MgSO4 in Cmcm was studied in PET-OMAD-S (machine-learned potential) (remark: without LO-TO splitting), where its highest phonon wavenumber at q = 0 (without LO–TO splitting) equals 1243 cm^-1. As measured, MgSO4 (Pnma) has a highest zone-centre phonon of 1256 cm⁻¹ (powder, Raman spectroscopy). AgHSe in Aem2 (+3% biaxial strain in the (100) plane) was studied in r²SCAN+rVV10, where its volume per atom equals 20.6 A^3/atom. Within PBEsol on HSE06 bands+SOC, ordered GeS0.5Te0.5 in Cm is found to have a mean mobility of electrons over crystal directions at room temperature of 351.5 cm²/Vs, an average electron mobility in the strained plane at room temperature of 308.9 cm²/Vs and an electron mobility μ_e normal to the strain plane at room temperature of 436.8 cm²/Vs. Within PET-OMat-S (machine-learned potential), KHBr2 in R-3m (-2.4% strain applied along the [1-100] axis) is found to have an elastic strain energy of 0.420 meV per atom and a stress along the uniaxial loading direction (positive for tension) of -0.141 GPa.